compound; symmetry; case; theory; remark; result; experiment
ordered TaW1.5Mo0.5N3; P3m1, trigonal; -; PBE; -; volume per atom 12 Å³ per atom; -
zirconium tungsten carbide Zr2WC; P63/mmc, hexagonal; -; PET-OMat-S (machine-learned potential); -; ΔHf -0.2 eV/atom; -
TaMn2; P63/mmc; +0.8% biaxial strain in the (0001) plane; CHGNet 0.3.0 (machine-learned potential); -; volume per atom 13 Å³ per atom; unstrained TaMn2 (P63/mmc): volume 13.26 Å³/atom (diffraction)
ordered Hg0.5Zn0.5Se; R3m, rhombohedral; -; MACE-MPA-0+D3(BJ) (machine-learned potential); -; "arithmetic mean of the Voigt and Reuss shear moduli 15.30 GPa; Hill-averaged Young's modulus 41.87 GPa; c11 76.91 GPa; c12 39.01 GPa; c13 38.08 GPa; c33 96.49 GPa"; -
fcc aluminium; -; -; LDA; -; "mean density of states in a window of roughly ±0.2 eV centred on EF 0.392 states/eV per atom; ⟨vF⟩ 15.12 10⁵ m/s; isotropically averaged Drude plasma energy 12.58 eV; directionally averaged resistivity–mean free path product 4.935 10⁻¹⁶ Ω m²"; plasma energy 14.8 eV, product of resistivity and mean free path 7.6 10⁻¹⁶ Ω m² (single crystal, by Fuchs' model, residual resistivity against thickness)
ordered Mg0.5Cd0.5GeO2; P4mm, tetragonal; keeping the MgCdSn2O4 lattice; rev-vdW-DF2; -; "nearest-neighbor distance averaged over all atoms 2.100 Å; average distance from the Ge site to its 4 nearest neighbors 2.142 Å"; -
Ca2RuNbO6; I4/m; on the lattice of Sr2RuNbO6; SCAN; -; magnetic moment 0.1 μB per atom; -
SrBF4I; F-43m; -; PET-MAD-S 1.6 (machine-learned potential); without LO-TO splitting; maximum zone-center phonon frequency (no LO-TO splitting) 1007 1/cm; -
ordered Ba0.5Ca0.5ZrO3; P4/mmm, tetragonal; at p = 12 GPa; PBE; -; volume per atom 14 Å³ per atom; -
MgSnPAs; R3m, rhombohedral; -; PBEsol; -; ΔHf -0.2 eV/atom; -
CdSiBi2; I-42d, tetragonal; -; AM05; -; lowest ω_opt(Γ) (< 0 if imaginary) 11.70 1/cm; -
ordered Sn0.5Ge0.5Si2P4; Pm, monoclinic; -; PET-MAD-S 1.6 (machine-learned potential); -; volume per atom 22 Å³ per atom; -
Mn9InGa2 intermetallic; P-62m, hexagonal; -; SCAN; doubtful; "mean density of states in a window of roughly ±0.4 eV centred on EF 0.858 states/eV per atom; spin polarization around the Fermi energy -5.98 %; highest spin moment of any atom 2.783 Bohr magnetons"; -
MoReTe4; -; sheet; LDA; doubtful: it includes the strain energy of another functional's geometry; ΔHf 0.0 eV/atom; -
zinc indium gallium telluride ZnInGaTe4; C2, monoclinic; -; PBEsol; doubtful: it relaxed to a cell whose proportions differ from the given one's by over 8%; static dielectric constant 14; -
bismuth sulphide; -; freestanding sheet, keeping the Bi2Se3 lattice; HSEsol; -; IP 7.1 eV; -
ScTeCl; -; sheet; HSEsol; doubtful; electron affinity χ 3.3 eV; -
InSn intermetallic; Cmme, orthorhombic; at p = 0.5 GPa; r2SCAN; -; volume per atom 27 Å³ per atom; -
barium calcium antimonide BaCa2Sb2; Cmc21, orthorhombic; -; MACE-MPA-0 (machine-learned potential); -; bulk modulus B 31 GPa; -
yttrium aluminum nitride YAl3N4; Cmmm, orthorhombic; +3% biaxial strain parallel to (001), zero out-of-plane strain; PBE; -; calculated lowest direct bandgap 1.841 eV; -
AuCu2AsS4; P-42m, tetragonal; -; PBEsol; -; volume per atom 19 Å³ per atom; -
zirconium tin sulfide ZrSn3S8; C2/m, monoclinic; uniaxial strain ε = +0.5% along [010]; optB88-vdW; -; volume per atom 24 Å³ per atom; -
ZrSi2N4; Pm; -; PET-MAD-S 1.6 (machine-learned potential); -; ΔHf -1.2 eV/atom; -
ordered Sn0.5Ge0.25Si0.25O2; Cmmm, orthorhombic; (001) plane strained biaxially by +4.5%; rigid-ion Morse (force field); -; volume per atom 11 Å³ per atom; -